As measured, SrTiO3 (cubic perovskite, Pm-3m) has an ionisation energy of 7.5 eV ((001) face, photoelectron spectroscopy). When tetragonal STO (100) (space group I4/mcm) (8.3 Å thin film) is calculated with PBE, the ionization potential is 6.1 eV.